PBEsol run on SiGeAs2O [P21] finished: calculated direct gap E_g,dir = 0.920 eV
PBEsol run on Zr3Si3N8 [P-6], on the lattice of Ge3Si3N8 finished: calculated band-gap energy = 1.02 eV
PBEsol run on BaSrSnTiO6 [Pmmm], under uniaxial strain of +1.5% in the [001] direction finished: unit-cell edge length a = 4.015 Å, length of lattice vector b = 5.649 Å, c lattice constant = 5.776 Å, ρ = 6.179 g/cm3, average nearest-neighbor distance ⟨d_NN⟩ = 2.150 Å, minimum distance from Sr to its nearest neighbors = 2.822 Å
r2SCAN run on CoHfF6 [Fm-3m] (remark: doubtful: the run may have ended in a false, metastable or unconverged electronic or spin state) finished: electronic density of states near the Fermi level (within about 0.2 eV) = 0.976 states/eV per atom
PBEsol run on CoRuAl2 [P4/mmm] finished: lowest optical-branch frequency at the BZ center (negative for an imaginary mode) = 182.4 cm-1
HSE06 run on ScInTiSiO7 [P1], in the unit cell of ScInGeSiO7 finished: calculated direct gap E_g,dir = 5.268 eV
PBE run on Bi2RuFeO6 [Pmm2] (remark: doubtful) finished: unit-cell edge length a = 3.814 Å, length of lattice vector b = 7.646 Å, c lattice constant = 4.785 Å, ρ = 7.984 g/cm3, average nearest-neighbor distance ⟨d_NN⟩ = 2.001 Å
PBEsol run on Hf5AlSiC3 [R3m], (0001) plane strained biaxially by +2% finished: electronic density of states near the Fermi level (within about 0.2 eV) = 0.306 states/eV per atom, strain energy E_s = 12.44 meV per atom, average in-plane normal stress (+ tensile, − compressive) = 6.808 GPa
r2SCAN run on HfTiO4 (hafnium titanate) [P-421m] finished: V/N = 11.4 Å3/atom
rigid-ion Morse (force field) run on cubic perovskite barium metastannate, under uniaxial strain of +0.5% in the [111] direction (remark: without LO-TO splitting) finished: maximum zone-center phonon frequency (no LO-TO splitting) = 666 cm-1; vs measured: BaSnO3 (cubic perovskite, Pm-3m): highest zone-centre phonon 723 cm⁻¹ (single crystal, LO3 mode, flux-grown, far-IR spectroscopy)
PBEsol run on Pt4GeSi [C2/m], at 1.5 GPa finished: unit-cell edge length a = 7.248 Å, length of lattice vector b = 3.922 Å, c lattice constant = 7.270 Å, ρ = 15.49 g/cm3, average nearest-neighbor distance ⟨d_NN⟩ = 2.452 Å, minimum distance from Si to its nearest neighbors = 2.438 Å
PBEsol run on WMoAl10 [P312] (remark: doubtful: it includes the strain energy of another functional's geometry) finished: E_form = -0.20 eV/atom
GW (G₀W₀@PBE) run on Cs5RbBr6 [P2/m] finished: calculated band-gap energy = 6.50 eV
PW91 run on TiVO4 [I-4m2] finished: electronic density of states near the Fermi level (within about 0.2 eV) = 0.554 states/eV per atom, spin polarisation in the vicinity of the Fermi level = 95.02 %, largest atomic spin magnetic moment = 0.943 μ_B
RPBE run on Hf4Zr2C3N3 [Cm], (010) plane strained biaxially by -2.4% finished: electronic density of states near the Fermi level (within about 0.4 eV) = 0.224 states/eV per atom
r2SCAN run on HgZn3Te4 [P3m1] finished: V/N = 30.2 Å3/atom
MACE-MPA-0 (machine-learned potential) run on Ni8GeSi3 [Imm2], under 6 GPa finished: V/N = 10.9 Å3/atom
CHGNet 0.3.0 (machine-learned potential) run on CuAlCr4S8 [F-43m], (001) plane strained biaxially by +0.75% finished: lowest optical-branch frequency at the BZ center (negative for an imaginary mode) = 92.51 cm-1
LDA run on MgAl7 [R-3m] finished: V/N = 16.4 Å3/atom
PBEsol run on La2Ti2O7 (lanthanum dititanate) [Fd-3m], in the unit cell of La2Zr2O7 (remark: doubtful) finished: hole eff. mass (directional harmonic avg.) = 0.669 m0
PET-OMat-S (machine-learned potential) run on AgIn [P-3m1], (0001) plane strained biaxially by +3% finished: V/N = 22.0 Å3/atom
RPBE run on BaPbOS [R3m] finished: calculated band-gap energy = 2.01 eV
rev-vdW-DF2 run on V2WC3 [P-62c] finished: electronic density of states near the Fermi level (within about 0.4 eV) = 0.771 states/eV per atom
MACE-MPA-0 (machine-learned potential) run on Ba2GaTaO6 [P4/mmm] finished: lowest optical-branch frequency at the BZ center (negative for an imaginary mode) = 27.90 cm-1
PBEsol run on C54-titanium disilicide, under uniaxial strain of +2% in the [010] direction finished: unit-cell edge length a = 4.760 Å, length of lattice vector b = 8.356 Å, c lattice constant = 8.503 Å, ρ = 4.087 g/cm3, average nearest-neighbor distance ⟨d_NN⟩ = 2.527 Å, minimum distance from Si to its nearest neighbors = 2.520 Å; vs measured: TiSi2 (Fddd): a = 4.8, b = 8.268, c = 8.552 Å (diffraction, on the paper's own axes); unstrained TiSi2 (Fddd): density 4.043 g/cm³
optB88-vdW run on PbCl2, sheet finished: hole eff. mass (directional harmonic avg.) = 1.987 m0, mean in-plane stiffness (2D Young's modulus) = 15.71 N/m
PBEsol run on TaNb2AsO10 [Pm], uniaxially strained by -3% along [010], zero transverse strain finished: hole eff. mass (directional harmonic avg.) = 1.769 m0, strain energy E_s = 11.92 meV per atom, tension-positive uniaxial stress = -9.391 GPa
LDA run on K2AgBr3 [P-3m1] finished: V/N = 28.0 Å3/atom
PBE run on Ru2ClBr5 [Amm2], -1% uniaxial strain along [100] finished: electronic density of states near the Fermi level (within about 0.2 eV) = 0.712 states/eV per atom
PBEsol run on Sc3RhC4 [Immm] finished: V/N = 11.3 Å3/atom; vs measured: Sc3RhC4 (C2/m): volume 11.55 Å³/atom (diffraction)
PET-OMat-S (machine-learned potential) run on InGa2Sb2As [P3m1] finished: V/N = 30.1 Å3/atom
MS2 run on HfSi (hafnium monosilicide) [Cmmm], starting from the Amm2 structure finished: electronic density of states near the Fermi level (within about 0.4 eV) = 0.492 states/eV per atom